Computed values

C₁₀H₂I₂O₂S₂ (P2₁/c, #14), 3 GPa by r2SCAN+D4 -> calculated direct band gap 0.663 eV
Al3GaBP5 (Cm) by LDA -> calculated direct band gap 0.971 eV
MgCd₃Hg₂Te₆ (C2, #5) by r²SCAN -> calculated direct band gap 0.871 eV
C₁₂H₆N₂O₂S (P2₁/c, #14), 2 GPa by PBE0 -> calculated direct band gap 3.870 eV
GaLuO₃ (Cmcm, #63) by HSE -> calculated direct band gap 5.166 eV
Ga₃AlSbAs₃ (P3m1, #156) by HSE12s -> calculated direct band gap 0.346 eV
C₂₀H₁₀F₈O₄ (P1̄, #2) by HSE06+D3(BJ) -> calculated direct band gap 3.408 eV, harmonic mean of the directional hole effective masses 2.832 m₀
carbon dioxide (CO₂) (P4₂/mnm, #136), 2 GPa by evGW0@r2SCAN -> calculated direct band gap 11.72 eV
HfSiC₂ (P3m1, #156) by GGA-PBEsol -> calculated direct band gap 0.801 eV
C₂H₆O₂S (Cmcm, #63) by LAK -> calculated direct band gap 6.866 eV
PbHgSSe (P3m1) by HSE -> calculated direct band gap 1.331 eV, harmonic mean of the directional hole effective masses 0.585 m₀
HfSn₄S₄Se₆ (P3m1, #156) by rev-vdW-DF2 -> calculated direct band gap 0.809 eV
LiAg₂MoO₃F₃ (R3, #146), lattice fixed to that of Na₂LiMoO₃F₃ by optB88-vdW -> calculated direct band gap 2.212 eV
C₈H₁₀N₂O₆ (P1, #1) by HSE06+D3 -> calculated direct band gap 4.571 eV
ZrSSe (P6₃mc, #186) by rev-vdW-DF2 -> calculated direct band gap 1.161 eV
Pb2Zn2SSe3 (R3m) by MS-PBEl -> calculated direct band gap 1.286 eV
zinc cyanamide (ZnCN₂) (P6₃/mmc, #194) by LDA -> calculated direct band gap 1.693 eV
PbTiAs₂O₈ (C2/m, #12) by HSE -> calculated direct band gap 4.135 eV, median optical excitation energy 8.834 eV
calcium metaborate (CaB₂O₄) (Cccm, #66) by vdW-DF-cx -> calculated direct band gap 5.697 eV
ScAgHfSe₄ (Imma, #74) by r²SCAN -> calculated direct band gap 0.651 eV
Pb₅S₂Se₂Te (C2/m, #12), [010] axis strained by -2.25%, remaining dimensions unchanged by GW (G₀W₀@HSE06) -> calculated direct band gap 0.732 eV
bismuth oxyfluoride (BiOF) (R3̄m, #166), shear strain of +4.5% between the [11̄00] and [0001] directions by r2SCAN+D4 -> calculated direct band gap 3.631 eV; vs measured: unstrained BiOF (P4/nmm): band gap 3.64 eV (optical gap)
C₂₆H₃₄N₄ (P1̄, #2) by r2SCAN+D3(BJ) (remark: doubtful: the cell isn't fully relaxed) -> calculated direct band gap 1.804 eV
MgCdZn₂O₄ (R3m, #160), under biaxial strain of +3% in the (112̄0) plane, other dimensions fixed by LDA -> calculated direct band gap 0.364 eV
NaBrF₂ (R3̄m, #166) by DD-RSH-CAM -> calculated direct band gap 5.960 eV
KPH (P1, #1) by GGA-PBEsol -> calculated direct band gap 1.892 eV
NaCdI₃ (R3̄, #148), under biaxial strain of +2% in the (0001) plane, other dimensions fixed by HSE -> calculated direct band gap 3.281 eV, harmonic mean of the directional hole effective masses 1.111 m₀
SrB₂PtO₆ (R3̄, #148), -2.4% biaxial strain parallel to (0001) by r²SCAN -> calculated direct band gap 2.970 eV
LaBiO₃ (P3̄m1, #164), lattice fixed to that of YBiO₃ by HSE -> calculated direct band gap 3.784 eV
RbCuZnS₂ (Cmme, #67) by DD-r2SCANH -> calculated direct band gap 3.844 eV
RbAsI₄O₁₂ (C2, #5) by HSE -> calculated direct band gap 4.488 eV
InGaAl3Sb5 (Cm), +1.6% biaxial strain in the (001) plane by HSE -> calculated direct band gap 1.167 eV